[r²SCAN] Na3Mn2BiO6 (sodium manganese bismuth oxide) (C2), (001) in-plane biaxial strain of +1.5%: a-axis lattice constant = 5.883 Å, lattice constant b = 9.469 Å, unit cell dimension c = 5.803 Å, ρ = 5.374 g/cm3, average nearest-neighbor distance = 2.074 Å, minimum first-shell distance around O = 1.934 Å
[HSE] ordered NbCoSi0.5Ge0.5 (P-4m2), uniaxial strain ε = +2.4% along [001]: a-axis lattice constant = 3.936 Å, unit cell dimension c = 5.735 Å, ρ = 7.560 g/cm3, average nearest-neighbor distance = 2.429 Å, minimum first-shell distance around Co = 2.418 Å, longest Co bond length in the first coordination shell = 2.451 Å
[r²SCAN] V-Cu-Al compound VCuAl (P4/nmm): a-axis lattice constant = 3.068 Å, unit cell dimension c = 8.435 Å, ρ = 5.918 g/cm3, average nearest-neighbor distance = 2.508 Å, minimum first-shell distance around Al = 2.543 Å, longest Al bond length in the first coordination shell = 3.068 Å
[HSE] RbKC2O2 (Cmcm), +1.5% uniaxial strain along [010]: a-axis lattice constant = 5.756 Å, lattice constant b = 13.16 Å, unit cell dimension c = 5.744 Å, ρ = 2.757 g/cm3, average nearest-neighbor distance = 1.769 Å, minimum first-shell distance around O = 1.299 Å
[GGA-PBEsol] Co3Pd2Ge3 (cobalt palladium germanide) (P3m1): a-axis lattice constant = 2.845 Å, unit cell dimension c = 15.07 Å, ρ = 9.547 g/cm3, average nearest-neighbor distance = 2.437 Å
[r²SCAN] Ba2SrCu3As3 (R32), R32 order with 67% unlike pairs: a-axis lattice constant = 7.417 Å, unit cell dimension c = 13.73 Å, ρ = 5.924 g/cm3, average nearest-neighbor distance = 2.750 Å
[r²SCAN] Pd-Cu compound Pd5Cu (Cmmm): a-axis lattice constant = 3.866 Å, lattice constant b = 11.64 Å, unit cell dimension c = 3.854 Å, ρ = 11.41 g/cm3, average nearest-neighbor distance = 2.705 Å
[r2SCAN+rVV10] GePbC2 (P3m1), at 2 GPa: a-axis lattice constant = 3.269 Å, unit cell dimension c = 25.80 Å, ρ = 8.454 g/cm3, average nearest-neighbor distance = 1.996 Å, minimum first-shell distance around C = 1.521 Å, longest C bond length in the first coordination shell = 2.291 Å
[HSE] ordered In0.4Al0.6As0.6Sb0.4 (Imm2), (001) in-plane biaxial strain of +0.5%: a-axis lattice constant = 4.282 Å, lattice constant b = 4.283 Å, unit cell dimension c = 30.05 Å, ρ = 4.693 g/cm3, average nearest-neighbor distance = 2.580 Å, minimum first-shell distance around In = 2.646 Å
[r²SCAN] Y2V2O7 (yttrium vanadium oxide) (Fd-3m): a-axis lattice constant = 10.00 Å, ρ = 5.202 g/cm3, average nearest-neighbor distance = 1.993 Å, minimum first-shell distance around Y = 2.165 Å, longest Y bond length in the first coordination shell = 2.165 Å; vs experiment: a = 10.014 Å (X-ray diffraction)
[HSE] Ba3WO6 (Fm-3m), at 10 GPa: a-axis lattice constant = 8.611 Å, ρ = 7.197 g/cm3, average nearest-neighbor distance = 2.177 Å, minimum first-shell distance around W = 1.893 Å, longest W bond length in the first coordination shell = 1.893 Å, volumetric strain = -7.486 %
[r²SCAN] Ni3B2 (nickel boride) (Immm), uniaxial strain ε = -2% along [001]: a-axis lattice constant = 3.101 Å, lattice constant b = 4.389 Å, unit cell dimension c = 6.124 Å, ρ = 7.877 g/cm3, average nearest-neighbor distance = 1.977 Å, minimum first-shell distance around Ni = 2.029 Å; vs experiment: unstrained Ni3B2 (phase not stated): density 7.5 g/cm³ (pycnometric)
[HSE] ordered Mg0.25Hg0.75S (R3m): a-axis lattice constant = 4.153 Å, unit cell dimension c = 40.49 Å, ρ = 6.214 g/cm3, average nearest-neighbor distance = 2.523 Å, minimum first-shell distance around Mg = 2.451 Å, longest Mg bond length in the first coordination shell = 2.493 Å
[r²SCAN] ordered In0.8Ga0.2Sb0.4As0.6 (Cm), (100) in-plane biaxial strain of -0.5%: a-axis lattice constant = 22.82 Å, lattice constant b = 4.365 Å, unit cell dimension c = 6.176 Å, ρ = 5.588 g/cm3, average nearest-neighbor distance = 2.609 Å, minimum first-shell distance around Sb = 2.653 Å
[r²SCAN] Zr-Mn-Zn compound Zr2MnZn (P4/mmm), at 7.5 GPa: a-axis lattice constant = 4.478 Å, unit cell dimension c = 3.252 Å, ρ = 7.711 g/cm3, average nearest-neighbor distance = 2.767 Å, minimum first-shell distance around Zr = 2.767 Å, longest Zr bond length in the first coordination shell = 2.767 Å
[GGA-PBEsol] SnSi6C3Ge4 (Cm), uniaxial strain ε = +0.75% along [100]: a-axis lattice constant = 11.03 Å, lattice constant b = 3.161 Å, unit cell dimension c = 13.01 Å, ρ = 4.513 g/cm3, average nearest-neighbor distance = 2.140 Å, minimum first-shell distance around Ge = 2.313 Å
[r²SCAN] Sr2Pd4As3Pb (P-4m2), (110) in-plane biaxial strain of -0.75%: a-axis lattice constant = 4.464 Å, unit cell dimension c = 10.57 Å, ρ = 8.146 g/cm3, average nearest-neighbor distance = 2.709 Å, minimum first-shell distance around Pd = 2.450 Å, longest Pd bond length in the first coordination shell = 2.721 Å
[r²SCAN] Zr2W2N3 (C2/m), -0.8% uniaxial strain along [100]: a-axis lattice constant = 10.71 Å, lattice constant b = 3.095 Å, unit cell dimension c = 5.487 Å, ρ = 11.39 g/cm3, average nearest-neighbor distance = 2.175 Å, minimum first-shell distance around W = 2.129 Å
[HSE] La5AgSe8 (lanthanum silver selenide) (I-4): a-axis lattice constant = 8.997 Å, unit cell dimension c = 9.111 Å, ρ = 6.458 g/cm3, average nearest-neighbor distance = 2.989 Å
[r²SCAN] LaRuIrAsP (C222_1): a-axis lattice constant = 5.712 Å, lattice constant b = 11.50 Å, unit cell dimension c = 5.704 Å, ρ = 9.540 g/cm3, average nearest-neighbor distance = 2.523 Å
[r2SCAN+D3(BJ)] ordered WS1.5Se0.5 (R3m), (0001) in-plane biaxial strain of -1.2%: a-axis lattice constant = 3.162 Å, unit cell dimension c = 75.88 Å, ρ = 8.231 g/cm3, average nearest-neighbor distance = 2.418 Å, minimum first-shell distance around Se = 2.510 Å, longest Se bond length in the first coordination shell = 2.511 Å
[r²SCAN] Al3Cu4 (I4/mmm), +0.5% uniaxial strain along [001]: a-axis lattice constant = 3.094 Å, unit cell dimension c = 18.72 Å, ρ = 6.209 g/cm3, average nearest-neighbor distance = 2.520 Å, minimum first-shell distance around Al = 2.497 Å, longest Al bond length in the first coordination shell = 3.094 Å; vs experiment: unstrained Al3Cu4 (ζ): density 5.6 g/cm³
[r²SCAN] Cu-Al compound Cu8Al (I4/mmm): a-axis lattice constant = 7.624 Å, unit cell dimension c = 3.631 Å, ρ = 8.425 g/cm3, average nearest-neighbor distance = 2.531 Å
[r²SCAN] PbMgSn2Se4 (lead magnesium tin selenide) (Cmmm): a-axis lattice constant = 8.429 Å, lattice constant b = 11.86 Å, unit cell dimension c = 4.181 Å, ρ = 6.238 g/cm3, average nearest-neighbor distance = 2.898 Å
[GGA-PBEsol] Ta-Ir-Co compound Ta2Ir5Co (Amm2): a-axis lattice constant = 4.395 Å, lattice constant b = 5.480 Å, unit cell dimension c = 9.462 Å, ρ = 20.14 g/cm3, average nearest-neighbor distance = 2.676 Å
[GGA-PBEsol] MnFe3PtNi (Pmm2), at 5 GPa (remark: doubtful): a-axis lattice constant = 2.540 Å, lattice constant b = 3.554 Å, unit cell dimension c = 7.570 Å, ρ = 11.57 g/cm3, average nearest-neighbor distance = 2.429 Å, minimum first-shell distance around Pt = 2.540 Å
[r²SCAN] Nb3Sb2 (niobium antimonide) (R-3m), at 4 GPa: a-axis lattice constant = 5.800 Å, unit cell dimension c = 21.39 Å, ρ = 8.348 g/cm3, average nearest-neighbor distance = 2.856 Å, minimum first-shell distance around Sb = 2.851 Å, longest Sb bond length in the first coordination shell = 2.994 Å
[r²SCAN] Mg-Ni-Al compound Mg2NiAl (P6_3/mmc), uniaxial strain ε = +0.75% along [1-100]: a-axis lattice constant = 4.265 Å, unit cell dimension c = 8.505 Å, ρ = 3.346 g/cm3, average nearest-neighbor distance = 2.636 Å, minimum first-shell distance around Ni = 2.450 Å, longest Ni bond length in the first coordination shell = 2.469 Å
[r2SCAN+D3(BJ)] ordered W0.25Mo0.75STe (P-6m2): a-axis lattice constant = 3.334 Å, unit cell dimension c = 26.56 Å, ρ = 7.211 g/cm3, average nearest-neighbor distance = 2.566 Å, minimum first-shell distance around Mo = 2.442 Å, longest Mo bond length in the first coordination shell = 2.689 Å
[r2SCAN+D3(BJ)] Zr2SnSSe5 (Cm), +0.8% biaxial strain in the (001) plane: a-axis lattice constant = 6.630 Å, lattice constant b = 11.42 Å, unit cell dimension c = 6.173 Å, ρ = 5.172 g/cm3, average nearest-neighbor distance = 2.638 Å, minimum first-shell distance around S = 2.537 Å
[GGA-PBEsol] Sc6FeAg2 (Amm2), +0.8% biaxial strain in the (010) plane: a-axis lattice constant = 3.522 Å, lattice constant b = 13.71 Å, unit cell dimension c = 7.529 Å, ρ = 4.946 g/cm3, average nearest-neighbor distance = 2.721 Å, minimum first-shell distance around Fe = 2.526 Å
[r²SCAN] Ag2HgGeO4 (Fmm2): a-axis lattice constant = 6.662 Å, lattice constant b = 6.844 Å, unit cell dimension c = 10.68 Å, ρ = 7.545 g/cm3, average nearest-neighbor distance = 1.948 Å